Calculated properties

We ran HSE06 on a Pb substitutional on Sb (Pb_Sb) (site 3 of 3) in La4Ni3Sb8 in Fmm2, No. 42 (1 out of 16) and found that its near-Fermi-level density of states (DOS, window half-width ≈ 0.4 eV) is 0.386 states/eV per atom.
We ran HISS on Ge substituting for Al (6-fold site) in Sc3Cu2Al7 in C2/m (1 in 21) and found that its near-Fermi-level density of states (DOS, window half-width ≈ 0.4 eV) is 0.285 states/eV per atom.
When hexagonal Mn3Ge is calculated with BEEF-vdW, the near-Fermi-level density of states (DOS, window half-width ≈ 0.4 eV) is 0.979 states/eV per atom, the spin polarization near the Fermi level is -19.63 % and the largest local spin magnetic moment μ_spin is 3.073 μB. Experiment gives it an ordered moment of 2.2 μB (hexagonal, breathing kagome, for Mn, 10 K, polarized neutron diffraction).
When LaYRu2Pb2Si2 in P-1, No. 2 is calculated with PBEsol, the near-Fermi-level density of states (DOS, window half-width ≈ 0.4 eV) is 0.427 states/eV per atom and the ΔH_mix relative to LaRuPbSi (P21/m) and YRuPbSi (P21/m) is 6.308 meV per atom.
We ran HSE06 on Zr3AlCN in P-3m1 and found that its near-Fermi-level density of states (DOS, window half-width ≈ 0.4 eV) is 0.308 states/eV per atom.
When a vanadium substitutional on Cr (site 3 of 7) in Mo3Cr13 in Amm2, No. 38 (1 out of 26) is calculated with LDA, the near-Fermi-level density of states (DOS, window half-width ≈ 0.4 eV) is 0.861 states/eV per atom.
When BaIr2B2 in I4/mmm, No. 139 is calculated with BLYP, the near-Fermi-level density of states (DOS, window half-width ≈ 0.4 eV) is 0.277 states/eV per atom.
We ran PBEsol on AuPb3 in I-42m and found that its near-Fermi-level density of states (DOS, window half-width ≈ 0.4 eV) is 0.472 states/eV per atom.
We ran PBEsol on a Cd substitutional on Al (Cd_Al) (site 2 of 2) in VFe4Al3 in P4/mmm, No. 123 (1 out of 12) and found that its near-Fermi-level density of states (DOS, window half-width ≈ 0.4 eV) is 0.855 states/eV per atom, its cell spin magnetic moment is 6.386 μB and its largest local spin magnetic moment μ_spin is 1.136 μB.
We ran PBEsol on a Zn substitutional on In (Zn_In) in Ir5In2Sn5 in I4mm, No. 107 (1 out of 6) (remark: doubtful: the average over energy may be far from the value at the Fermi level itself, and can even change the other way) and found that its near-Fermi-level density of states (DOS, window half-width ≈ 0.4 eV) is 0.404 states/eV per atom.
When a Mo substitutional on Ti (Mo_Ti) in ZrTi2Te6 in P-31m, No. 162 (1 out of 6) is calculated with LDA, the near-Fermi-level density of states (DOS, window half-width ≈ 0.4 eV) is 0.563 states/eV per atom.
We ran r2SCAN on a neutral Ca-site vacancy (V_Ca) (6-fold site) in Ca3Pd2 in P4/mbm, No. 127 (periodic cell with 30 atoms) and found that its near-Fermi-level density of states (DOS, window half-width ≈ 0.4 eV) is 0.447 states/eV per atom.
When a Te substitutional on S (Te_S) in 2H-TaS2 (1 out of 16) is calculated with r²SCAN+D3(BJ) (remark: doubtful: the cells may differ in a second way, such as a distortion that only some of them made, so their differences needn't come from the stated change), the near-Fermi-level density of states (DOS, window half-width ≈ 0.4 eV) is 0.550 states/eV per atom.
When In8Te3Se2S3 in Cm is calculated with HSE06, the near-Fermi-level density of states (DOS, window half-width ≈ 0.4 eV) is 0.322 states/eV per atom.
When a neutral Ag-site vacancy (V_Ag) (5-fold site) in Ba2MgAg3Sn4 in P-4m2, No. 115 (periodic cell with 30 atoms) is calculated with HSEsol, the near-Fermi-level density of states (DOS, window half-width ≈ 0.4 eV) is 0.403 states/eV per atom.
When a neutral P-on-Sb antisite in Sr4SbP2 in I-42d (28-atom cell) is calculated with rMS-RPBEl, the near-Fermi-level density of states (DOS, window half-width ≈ 0.4 eV) is 0.768 states/eV per atom.